Fe2Co2PtNi (P4mm), +3.6% biaxial strain in the (001) plane
functional: GGA-PBE
lattice parameter along the a axis: 2.972 angstrom
c lattice constant: 8.406 angstrom
mass density: 10.81 g/cc
mean nearest-neighbor separation: 2.482 angstrom
shortest center-to-vertex distance in the Ni coordination polyhedron: 2.424 angstrom
distance from Ni to its farthest first-shell neighbor: 2.972 angstrom

YCl3 (C2/m)
functional: PBE+D3(BJ)
lattice parameter along the a axis: 6.841 angstrom
unit-cell edge length b: 11.80 angstrom
c lattice constant: 6.347 angstrom
mass density: 2.712 g/cc
mean nearest-neighbor separation: 2.638 angstrom
angle between the a and c axes of the conventional cell: 111.0 °
measured: a = 6.92, b = 11.94, c = 6.44 Å (diffraction, on the paper's own axes), density = 2.61 g/cm³ (monoclinic, 298 K, X-ray density)

EuCu10P4 (C2/m)
functional: PBE+U
lattice parameter along the a axis: 23.21 angstrom
unit-cell edge length b: 3.843 angstrom
c lattice constant: 9.569 angstrom
angle between the a and c axes of the conventional cell: 94.00 °

Ruddlesden-Popper Sr3Mo2O7 (I4/mmm), +1% biaxial strain in the (001) plane
functional: GGA-PBE
lattice parameter along the a axis: 4.036 angstrom
c lattice constant: 20.48 angstrom
mass density: 5.642 g/cc
mean nearest-neighbor separation: 2.147 angstrom
shortest center-to-vertex distance in the Sr coordination polyhedron: 2.440 angstrom
distance from Sr to its farthest first-shell neighbor: 2.863 angstrom
measured: unstrained Sr3Mo2O7 (I4/mmm): a = 3.967, c = 20.588 Å (powder, X-ray diffraction)

KLaSn2O6 (Amm2), +1% equibiaxial strain in (010)
functional: GGA-PBE
lattice parameter along the a axis: 8.349 angstrom
unit-cell edge length b: 5.759 angstrom
c lattice constant: 5.853 angstrom
mass density: 6.034 g/cc
mean nearest-neighbor separation: 2.210 angstrom
shortest center-to-vertex distance in the K coordination polyhedron: 2.880 angstrom

PdNi3GeSi3 (Pm)
functional: GGA-PBE
lattice parameter along the a axis: 5.367 angstrom
unit-cell edge length b: 3.400 angstrom
c lattice constant: 5.850 angstrom
mass density: 6.836 g/cc
mean nearest-neighbor separation: 2.343 angstrom
angle between the a and c axes of the conventional cell: 90.28 °

Pb3Sn2ZnS6 (P4mm), under an applied pressure of 1.5 GPa
functional: r²SCAN
lattice parameter along the a axis: 4.100 angstrom
c lattice constant: 17.26 angstrom
mass density: 6.391 g/cc
mean nearest-neighbor separation: 2.634 angstrom
shortest center-to-vertex distance in the Sn coordination polyhedron: 2.706 angstrom
distance from Sn to its farthest first-shell neighbor: 2.900 angstrom

4H-SiC (P63mc), at 4 GPa
functional: GGA-PBEsol
lattice parameter along the a axis: 3.060 angstrom
c lattice constant: 10.02 angstrom
mass density: 3.280 g/cc
mean nearest-neighbor separation: 1.873 angstrom
shortest center-to-vertex distance in the C coordination polyhedron: 1.872 angstrom
distance from C to its farthest first-shell neighbor: 1.883 angstrom
measured: SiC (4H, P63mc) at ambient pressure: a = 3.08 Å (may contain about 1 at% Al, X-ray diffraction), density = 3.21 g/cm³